DFT results

1. Ba3Li2Zn (P4/mmm): DFT (r2SCAN) ρ_calc 3.386 g/cm³, average distance from each atom to its closest neighbor 3.689 Å, lattice parameter a 4.244 Å, lattice parameter c 13.37 Å, average distance from the Li site to its 14 nearest neighbors 4.055 Å
2. NbSbZr (I4/mmm): DFT-PBEsol (remark: without LO-TO splitting) highest phonon wavenumber at q = 0 (without LO–TO splitting) 244 cm^-1
3. Ga4InMgSe8 (F-43m): MACE-MPA-0 (machine-learned potential) E_f -0.55 eV per atom
4. Mo2Ta2W (I4mm): DFT-PBEsol volume 16.2 Å3/atom
5. Be4KLi2NaP4 (C2/m): r2SCAN+D3(BJ)-ATM computed band gap Eg 1.52 eV
6. GePdY2 (Amm2): DFT (r2SCAN) lowest q = 0 optical phonon frequency ν_opt (minus sign if imaginary) 91.89 cm^-1
7. AlNO4 (P21): hybrid DFT (HSE06) lowest q = 0 optical phonon frequency ν_opt (minus sign if imaginary) 70.87 cm^-1
8. LaCuS2 (P3m1), +1.5% shear strain between [0001] and [1-100]: MACE-MPA-0 (machine-learned potential) (remark: without LO-TO splitting) highest phonon wavenumber at q = 0 (without LO–TO splitting) 311 cm^-1
9. tin sesquioxide (C2/m): r2SCAN+D3(BJ) volume 15.8 Å3/atom
10. SSc4Se3Te2 (C2): DFT (r2SCAN) shortest Te nearest-neighbour distance 2.896 Å, maximum first-shell Te–neighbour separation r_max 2.928 Å
11. NbZn (P21/m): r2SCAN-L (remark: doubtful) average vF 3.115 10⁵ m/s
12. AlMgSr2 (R3m): hybrid DFT (HSE06) volume 39.7 Å3/atom
13. TiSnO4 (I41md): DFT-PBEsol volume 11.3 Å3/atom
14. HfZn3 (P4/mmm): DFT-PBEsol (remark: doubtful) average vF 6.612 10⁵ m/s
15. ordered PbGe0.25Sn0.75 (P-43m): AM05 DOS near EF (about ±0.2 eV) 0.181 states/eV per atom
16. Li3P2SbSr3 (P-62m): DD-RSH-CAM computed min. direct gap 1.779 eV
17. Cs4TlCl5 (I4), +1.2% uniaxial strain along [100]: DFT (r2SCAN) lowest q = 0 optical phonon frequency ν_opt (minus sign if imaginary) 32.80 cm^-1, orientationally averaged electronic relative permittivity εr,∞ 2.551, long-wavelength refractive index n∞ averaged over polarisation directions 1.597
18. LaScAg2F8 (I4/mmm): SevenNet-0 (machine-learned potential) E_f -2.95 eV per atom
19. Cu2BrI (P42cm): rVV10 E_f -0.35 eV per atom
20. niobium (Fddd): HISS volume 18.2 Å3/atom [experiment: Nb (Im-3m): volume = 18.07 Å³/atom (diffraction)]
21. ordered Sn0.25Si0.125Ge0.625 (Cm), under biaxial strain of +3% in the (001) plane: GFN1-xTB (tight binding) lowest q = 0 optical phonon frequency ν_opt (minus sign if imaginary) 40.33 cm^-1
22. GaMnSn (I4mm): PBEsol+DMFT (remark: not the ground state) largest local d moment surviving at long times in the paramagnet 1.590 Bohr magnetons, maximum short-time (τ = 0) d-shell moment 2.471 Bohr magnetons, quasiparticle mass renormalization 3.127
23. Hf3TaC4 (Cmmm): hybrid DFT (HSE06) (remark: without LO-TO splitting) highest phonon wavenumber at q = 0 (without LO–TO splitting) 743 cm^-1
24. BaN2O2Sr4 (C2/m): DFT-PBEsol volume 21.1 Å3/atom
25. AgCa8Cd3 (P422): hybrid DFT (HSE06) computed band gap Eg 0.00 eV
26. In5P3Sb2 (R3m): DFT-PBEsol (remark: without LO-TO splitting) highest phonon wavenumber at q = 0 (without LO–TO splitting) 307 cm^-1
27. ordered Rb0.8Cs0.2H (R-3m): PET-MAD-S 1.6 (machine-learned potential) volume 27.7 Å3/atom
28. Cd2Mg2SeTe5Zn2 (C2): hybrid DFT (HSE06) bulk modulus 43 GPa
29. CsLaO6Ti2 (C2/m): DFT (r2SCAN) (remark: doubtful) direction-averaged hole mass mh (harmonic mean) 1.252 m_e
30. HfTi2Sn (Pmmm): DFT (r2SCAN) E_f -0.23 eV per atom
31. As4Ga2In5Sb3 (R3m), under uniaxial strain of -2.4% in the [0001] direction: CHGNet 0.3.0 (machine-learned potential) volume 30.4 Å3/atom
32. CuInSn (F-43m): DFT-PBEsol computed band gap Eg 0.00 eV